Simulation summary

1. gamma-nickel: LDA (VWN) calculated energy band gap 0.00 eV [measured: band gap 0 eV (a metal, no gap)]
2. HfO2 (P42/mnm), on the lattice of TiO2: hybrid DFT (HSE06) calculated energy band gap 5.90 eV [measured: unstrained HfO2 (monoclinic, P21/c): band gap 5.8 eV]
3. tetragonal InTi (P4/mmm), +1.5% uniaxial strain along [100]: DFT-PBE calculated energy band gap 0.00 eV
4. cubic NdB6 (neodymium hexaboride) (Pm-3m), at 2.5 GPa: SCAN calculated energy band gap 0.00 eV
5. monoclinic CdCu2MgO4 (Pm), +1.2% shear strain between [010] and [100]: DFT-PBE calculated energy band gap 0.00 eV
6. monoclinic ordered GaP0.25As0.75 (Pc): PBE0@PBE calculated energy band gap 2.32 eV [measured: GaP0.25As0.75 (alloy, F-43m): band gap 1.72 eV (film, photoluminescence)]
7. orthorhombic HfO4Sn (Cmmm), -1.5% biaxial strain in the (001) plane: DFT-PBEsol calculated energy band gap 2.41 eV
8. Sc3In2N5 (I4/mmm), -2% biaxial strain in the (001) plane: DFT-PBEsol (remark: doubtful: the gap is so narrow that the bands may be crossed or inverted) calculated energy band gap 0.12 eV
9. tetragonal CHfNTi (P4/mmm): optB88-vdW calculated energy band gap 0.00 eV
10. orthorhombic CoNi2Si6 (Immm), +1.5% biaxial strain in the (001) plane: r2SCAN+rVV10 calculated energy band gap 0.00 eV
11. Hf3W3Ga2 (R32), +0.5% biaxial strain in the (0001) plane: AM05 calculated energy band gap 0.00 eV
12. trigonal C3NbTaTi (P3m1), +2.25% biaxial strain in the (10-10) plane: DFT-PBE calculated energy band gap 0.00 eV